DFT results

Compound, Space group, System, experiment, Theory, Remark, Result
trigonal InCu3, P-3m1, at 4 GPa, -, PW91, -, theoretical Eg 0.00 eV
2H-AlN, -, ε_biax = -4.5% in the (11-20) plane, unstrained AlN (P63mc): volume 10.43 Å³/atom (diffraction), SevenNet-l3i5+D3(BJ) (machine-learned potential), -, atomic volume 9.9 A^3/atom
C15 Ni2La, Fd-3m, ε_biax = +1% in the (111) plane, -, DFT (PBE), -, frequency of the lowest Γ-point optical mode (negative values denote imaginary frequencies) 93.61 1/cm
Ru2Ir3Si10, I4/mmm, -, -, PET-OMat-S (machine-learned potential), without LO-TO splitting, top zone-centre optical mode 371 1/cm